Simulation summary

WTe2 (Pmn21), +2% uniaxial strain along [010], other dimensions held | r2SCAN+D3(BJ) | electronic density of states near the Fermi level (within about 0.4 eV) 0.244 states/eV per atom | elastic strain energy 5.525 meV atom⁻¹ | uniaxial stress σ (positive in tension) 3.269 GPa
RuCo₃NiSi₁₀ (Cm), at 12 gigapascals | r2SCAN | electronic density of states near the Fermi level (within about 0.4 eV) 0.300 states/eV per atom
Ti₇IrSi₈ (Pm) | r2SCAN | electronic density of states near the Fermi level (within about 0.4 eV) 0.467 states/eV per atom
Zr4S3Se5 (P3m1) | LDA (remark: doubtful) | electronic density of states near the Fermi level (within about 0.4 eV) 0.308 states/eV per atom
Pd₄Se₃S₅ (R3), +3% (101̄0) biaxial strain, out-of-plane dimension fixed | r2SCAN | electronic density of states near the Fermi level (within about 0.4 eV) 0.581 states/eV per atom | mean in-plane normal stress in the tension-positive convention 5.282 GPa
Li₂Pt₇Pd₇ (C2) | PBEsol | electronic density of states near the Fermi level (within about 0.4 eV) 1.028 states/eV per atom
W₅Mo₂N₇ (P6̄m2), at 6 gigapascals | LAK | electronic density of states near the Fermi level (within about 0.4 eV) 0.505 states/eV per atom
MoSn₃S₈ (R3̄m) | PW91 | electronic density of states near the Fermi level (within about 0.4 eV) 0.487 states/eV per atom | G_H 20.65 GPa | E_VRH 51.44 GPa | single-crystal elastic constant C11 54.11 GPa | single-crystal elastic constant C12 19.33 GPa | single-crystal elastic constant C13 18.09 GPa
TaNb₃Co₈ (P4̄m2), -1% (001) biaxial strain | LDA | electronic density of states near the Fermi level (within about 0.4 eV) 1.422 states/eV per atom | elastic strain energy 3.376 meV atom⁻¹ | mean in-plane normal stress in the tension-positive convention -4.460 GPa
Pt2Mo2SeTe7 (Pm) | r2SCAN+rVV10 | electronic density of states near the Fermi level (within about 0.4 eV) 0.368 states/eV per atom
PtMn (P4/mmm), +3% shear strain between [100] and [001] | RPBE | electronic density of states near the Fermi level (within about 0.4 eV) 0.502 states/eV per atom | maximum local spin moment 3.659 μ_B [experiment: unstrained PtMn (tetragonal, P4/mmm): ordered moment 4.3 μB (for Mn, 290 K)]
MnFePtNi (P4mm), +3% (100) biaxial strain | LDA | electronic density of states near the Fermi level (within about 0.4 eV) 0.988 states/eV per atom | maximum local spin moment 2.990 μ_B | elastic strain energy 28.68 meV atom⁻¹ | mean in-plane normal stress in the tension-positive convention 12.40 GPa
ThFe₄Al₈ (I4/mmm), under uniaxial strain of +0.75% in the [110] direction | PBEsol | electronic density of states near the Fermi level (within about 0.4 eV) 0.582 states/eV per atom | spin polarisation of the electronic states near the Fermi level -28.18 % | maximum local spin moment 1.397 μ_B | elastic strain energy 0.564 meV atom⁻¹ | uniaxial stress σ (positive in tension) 1.618 GPa [experiment: unstrained ThFe4Al8 (I4/mmm): ordered moment 1 μB (powder, for Fe, 1.5 K, neutron diffraction)]
CsRbW₄O₁₂ (F4̄3m) | PBEsol | electronic density of states near the Fermi level (within about 0.4 eV) 0.504 states/eV per atom
V₂Al₅ (P4/mbm), +0.5% (001) biaxial strain | PBEsol | electronic density of states near the Fermi level (within about 0.4 eV) 0.603 states/eV per atom | elastic strain energy 0.760 meV atom⁻¹ | mean in-plane normal stress in the tension-positive convention 1.391 GPa
cubic CoSe2 (Pa-3) | PW91 | electronic density of states near the Fermi level (within about 0.4 eV) 0.720 states/eV per atom
Zr₃TiO₆Te₂ (Pm), +1.6% (010) biaxial strain, out-of-plane dimension fixed | PBE | electronic density of states near the Fermi level (within about 0.4 eV) 0.143 states/eV per atom | elastic strain energy 2.926 meV atom⁻¹ | mean in-plane normal stress in the tension-positive convention 2.028 GPa
δ-molybdenum mononitride (P6₃mc), P = 10 GPa, initial space group P63mc | PW91 | electronic density of states near the Fermi level (within about 0.4 eV) 0.408 states/eV per atom
HfTiNb₂O₈ (C222) | r2SCAN (remark: doubtful) | electronic density of states near the Fermi level (within about 0.4 eV) 0.326 states/eV per atom | spin polarisation of the electronic states near the Fermi level 47.68 %
Mo2Re2S7Se (P3m1) | PBE | electronic density of states near the Fermi level (within about 0.4 eV) 0.403 states/eV per atom
Co₃Ni₂Si₁₀ (Immm), +2% (001) biaxial strain, out-of-plane dimension fixed | r2SCAN | electronic density of states near the Fermi level (within about 0.4 eV) 0.212 states/eV per atom | elastic strain energy 13.08 meV atom⁻¹ | mean in-plane normal stress in the tension-positive convention 8.057 GPa
WMoO₄ (P2₁/c) | PBE | electronic density of states near the Fermi level (within about 0.4 eV) 0.303 states/eV per atom
Na₈IrPtO₈ (P4/m), under uniaxial strain of +1.2% in the [110] direction | PBEsol (remark: doubtful: a missing or small moment may come from starting with too little spin, or none) | electronic density of states near the Fermi level (within about 0.4 eV) 0.769 states/eV per atom
strontium nickel tungstate (Sr₂NiWO₆) (P4/mbm) | PBEsol (remark: doubtful: the average over energy may be far from the value at the Fermi level itself, and can even change the other way) | electronic density of states near the Fermi level (within about 0.4 eV) 0.266 states/eV per atom
body-centered cubic tin | r2SCAN | electronic density of states near the Fermi level (within about 0.4 eV) 0.556 states/eV per atom
Fe3GaB (Pm-3m), spins alternating (111) planes | PBEsol | electronic density of states near the Fermi level (within about 0.4 eV) 1.005 states/eV per atom | maximum local spin moment 1.445 μ_B | energy difference E − E(FM start) 59.64 meV per Fe atom
W3MoSi8 (P2/m), +2.4% uniaxial strain along [001] | PBEsol | electronic density of states near the Fermi level (within about 0.4 eV) 0.132 states/eV per atom | elastic strain energy 10.60 meV atom⁻¹ | uniaxial stress σ (positive in tension) 10.33 GPa
Mo3SnTe8 (P-6m2) | r2SCAN+rVV10 | electronic density of states near the Fermi level (within about 0.4 eV) 0.209 states/eV per atom
HfWTi2O8 (Pm), +1% biaxial strain in the (001) plane, other dimensions held | vdW-DF-C09 (remark: doubtful) | electronic density of states near the Fermi level (within about 0.4 eV) 0.426 states/eV per atom
IrAgCuAl9 (P4mm), +0.75% biaxial strain in the (001) plane | PBEsol | electronic density of states near the Fermi level (within about 0.4 eV) 0.346 states/eV per atom | mean in-plane normal stress in the tension-positive convention 1.291 GPa
Ag₁₀Cu₂Sn₃Sb (Pm), under uniaxial strain of +1.6% in the [010] direction | r2SCAN | electronic density of states near the Fermi level (within about 0.4 eV) 0.250 states/eV per atom | elastic strain energy 0.970 meV atom⁻¹ | uniaxial stress σ (positive in tension) 1.071 GPa
Ir₃Co (Cmmm), +2.25% (001) biaxial strain, out-of-plane dimension fixed | PBE | electronic density of states near the Fermi level (within about 0.4 eV) 1.230 states/eV per atom | maximum local spin moment 1.611 μ_B